* monoclinic Al$_{2}$InGa$_{5}$As$_{8}$ (Cm): MACE-MPA-0 (machine-learned potential) longitudinal speed of sound in a polycrystal 4.719 km/s, transverse speed of sound in a polycrystal 2.531 km/s, elastic Debye temperature 290.7 K
* In3AlGa2P2As4 (C222): MACE-MPA-0 (machine-learned potential) longitudinal speed of sound in a polycrystal 4.599 km/s, transverse speed of sound in a polycrystal 2.420 km/s, elastic Debye temperature 273.4 K
* L10 AgPd: DFT-PBE longitudinal speed of sound in a polycrystal 4.057 km/s, transverse speed of sound in a polycrystal 1.903 km/s, elastic Debye temperature 250.8 K
* NaCl-type YP: PET-OMat-S (machine-learned potential) longitudinal speed of sound in a polycrystal 5.979 km/s, transverse speed of sound in a polycrystal 3.575 km/s, elastic Debye temperature 415.4 K
* diamond cubic Si: DFT-r2SCAN longitudinal speed of sound in a polycrystal 9.049 km/s, transverse speed of sound in a polycrystal 5.463 km/s, elastic Debye temperature 661.2 K; vs experiment: longitudinal speed of sound = 8.47 km/s, transverse speed of sound = 5.35 km/s (298 K, isotropic average from elastic moduli), Debye temperature = 645 K (compiled low-temperature limit)
* ZB InAs: PET-OMat-S (machine-learned potential) longitudinal speed of sound in a polycrystal 3.974 km/s, transverse speed of sound in a polycrystal 2.219 km/s, elastic Debye temperature 237.5 K; vs experiment: longitudinal speed of sound = 4.28 km/s, transverse speed of sound = 2.35 km/s, Debye temperature = 249 K (bulk value)
* AlInGa2P3As (Pm): DFT-PBEsol longitudinal speed of sound in a polycrystal 5.599 km/s, transverse speed of sound in a polycrystal 3.163 km/s, elastic Debye temperature 373.4 K